Simulation summary

## Li₂Tl₂STe₃ in C2, no. 5
DD-r2SCANH results
calculated E_g^dir: 1.441 eV

## Sr₂Bi₂O₇ in Imma, no. 74
HISS results
calculated E_g^dir: 2.740 eV

## YCuSe₂ in Pnma, no. 62
HSE06 results
calculated E_g^dir: 2.287 eV

## Pb₄CdS₃Se₂ in I4mm, no. 107
HSE06 results
calculated E_g^dir: 1.077 eV

## orthorhombic KNbO₃, under +3.38% shear between [001] and [100]
evGW0@r2SCAN results
calculated E_g^dir: 4.795 eV

## Mg₂CdZnO₄ in P4̄m2, no. 115
HSE06 results
calculated E_g^dir: 2.920 eV
hole effective mass (harmonic mean over directions): 0.929 mₑ

## ZnAl₂SiN₄ in Pm, no. 6
GW (G0W0@r2SCAN) results
calculated E_g^dir: 4.360 eV

## Ga₄AlP₃As₂ in R3m, no. 160, (101̄0) biaxial strain, ε = +3%
HSE06 results
calculated E_g^dir: 1.641 eV

## SrZnAsI in R3̄m, no. 166
HSE06+D3(BJ) results
calculated E_g^dir: 1.361 eV

## BaY2O4 in Fd-3m, +0.75% biaxial strain in the (110) plane
revM11 results
calculated E_g^dir: 10.29 eV

## CdBeSSe in Cm, no. 8
DD-RSH-CAM results
calculated E_g^dir: 2.940 eV

## Cd₂HgZnS₄ in Pmm2, no. 25
r2SCAN0+SOC results
calculated E_g^dir: 2.666 eV

## KRbH₂F₄ in I422, no. 97, at a pressure of 4 GPa
HSE06 results
calculated E_g^dir: 9.528 eV

## CsK₃H₄ in I4/mmm, no. 139, at a pressure of 4.5 GPa
DD-r2SCANH results
calculated E_g^dir: 4.827 eV

## CsRbCa₂AsSb in P4mm, no. 99
MGGAC results
calculated E_g^dir: 2.709 eV

## Zn2SnSiAs4 in I-42m, at 1 GPa
HSE06 results
calculated E_g^dir: 0.804 eV

## beta-Mg₂Si, under uniaxial strain of +1.2% in the [001] direction
HSE06 results
calculated E_g^dir: 2.455 eV
E(ε) − E(0): 1.118 meV per atom
uniaxial stress σ (positive in tension): 1.404 GPa
experiment: unstrained Mg2Si (Fm-3m): smallest direct gap = 2.17 eV (roughly, at 77 K, by reflectivity)

## Ba₂YAlO₅ in Imma, no. 74, constrained to the Ba₂InAlO₅ lattice
HSE06 results
calculated E_g^dir: 4.619 eV

## LiYS2 in R-3m
HSE06 results
calculated E_g^dir: 3.969 eV

## NaInTe₂ in P3̄m1, no. 164
HSE06 results
calculated E_g^dir: 1.468 eV

## 3R-WS₂, (0001) biaxial strain, ε = +4.5%
rev-vdW-DF2 results
calculated E_g^dir: 1.353 eV
experiment: unstrained WS2 (3R, R3m): smallest direct gap = 2.06 eV (77 K, A exciton transition energy, exciton binding not added)

## SnHfSiGeO7 in P1
HSE06 results
calculated E_g^dir: 4.172 eV

## chalcopyrite ZnGeSb₂ in I4̄2d, no. 122
PBE0 results
calculated E_g^dir: 1.102 eV

## BaSiO3 in P212121
r2SCAN results
calculated E_g^dir: 5.477 eV

## Al2S2Se in I41md, on the lattice of Ga2S2Se
r2SCAN results
calculated E_g^dir: 3.544 eV

## AlAsSiSe in P3m1, no. 156
HSE06+D3 results
calculated E_g^dir: 2.467 eV

## GaAl₂Sb₃ in P31m, no. 157
HSE06 results
calculated E_g^dir: 1.153 eV

## SrH₂PbO₂BrCl in Cm, no. 8
HSE06 results
calculated E_g^dir: 4.429 eV

## BaSrAg₂S₂Se in Cm, no. 8, at a pressure of 3 GPa
HSE12 results
calculated E_g^dir: 2.322 eV

## ScInAlN₃ in P3m1, no. 156, at a pressure of 2 GPa
DD-PBE0 results
calculated E_g^dir: 3.159 eV

## HfSe₂ in R3̄m, no. 166, (0001) in-plane biaxial strain of +3%, no out-of-plane cell relaxation
HSE06+D3 results
calculated E_g^dir: 2.329 eV
E(ε) − E(0): 18.79 meV per atom
direction-averaged in-plane stress σ_ip (positive for tension): 3.706 GPa
experiment: unstrained HfSe2 (1T, P-3m1): smallest direct gap = 2.02 eV (reflectivity)

## ScBiS₃ in R3c, no. 161
r2SCANh results
calculated E_g^dir: 2.491 eV